crystal  space group  system  method  remark  result  experiment
triclinic niobium pentaiodide  P-1  -  BLYP  it relaxed far from the starting structure  a-axis lattice constant 12.702 Å; lattice constant b 13.576 Å; c 16.220 Å; unit-cell parameter α 113.28 deg; β angle 89.48 deg; interaxial angle gamma 117.58 deg  a = 7.591, b = 10.322, c = 6.977 Å (X-ray diffraction, on the paper's own axes)
K2NiF4-type distrontium ruthenate  -  -  HSEsol  -  shear modulus (isotropic average) 81.3 GPa; polycrystalline elastic modulus E 208 GPa; isotropic Poisson's ratio 0.278; elastic stiffness c11 331 GPa; elastic stiffness c12 82.0 GPa; elastic stiffness c13 76.0 GPa  shear modulus 66.79 GPa (single crystal, 295 K), C11 232 GPa (single crystal, 300 K, resonant ultrasound spectroscopy), C12 128 GPa (single crystal, 4 K, pulse-echo ultrasound), C13 85 GPa (tetragonal layered perovskite, single crystal, 4 K, resonant ultrasound spectroscopy)
cubic perovskite barium zirconate  -  -  r²SCANh  -  a-axis lattice constant 4.196 Å  a = 4.185 Å (cubic)
AlB2-type scandium diboride  P6/mmm  -  rev-vdW-DF2  -  bulk modulus K 195 GPa  bulk modulus 196 GPa (powder, high-pressure X-ray diffraction)
pyrochlore ytterbium titanate  -  -  revPBE  -  elastic stiffness c33 294 GPa; elastic stiffness c44 80.2 GPa; elastic stiffness c66 80.2 GPa  -
CuAs2O4  P42/mbc  -  HSE  -  a-axis lattice constant 8.883 Å; c 5.562 Å  a = 8.592, c = 5.573 Å (trippkeite)
monoclinic Ca3O9Si2Zr  P21/c  -  GGA-PBEsol  -  theoretical VBM–CBM gap 4.6 eV  -
tetragonal uranium tetraboride  P4/mbm  -  LDA  -  a-axis lattice constant 6.931 Å; c 3.894 Å  a = 7.066, c = 3.97 Å (tetragonal, X-ray diffraction)
trigonal barium nickel tantalate  P-3m1  -  r²SCAN  -  atomic volume 14 A^3/atom  volume 13.53 Å³/atom (diffraction)
1T-platinum disulfide  -  -  PBE+D3  -  atomic volume 17 A^3/atom  volume 18.26 Å³/atom (diffraction)
YIG garnet  -  -  vdW-DF2  -  theoretical VBM–CBM gap 0.7 eV  band gap 3.0 eV
orthorhombic chromium(II) orthosilicate  Fddd  -  HSE  -  E_f -2.4 eV atom⁻¹  -
inyoite (CaB3O3(OH)5·4H2O)  -  -  revPBE+D3  -  a-axis lattice constant 8.275 Å; lattice constant b 12.089 Å; c 10.608 Å; β angle 114.13 deg  -
tetragonal thallium silver telluride TlAgTe2  I-4m2  -  BLYP  -  atomic volume 34 A^3/atom  volume 29.23 Å³/atom (diffraction)
tetragonal barium copper sulfur fluoride  P4/nmm  on the r2SCAN structure  LC-ωPBE  -  theoretical VBM–CBM gap 7.6 eV  band gap 3.2 eV (298 K, bulk sample, undoped)
orthorhombic GeP4Rb4Se12  Pca21  -  vdW-DF3-opt2  -  theoretical direct gap Eg^dir 1.15 eV  -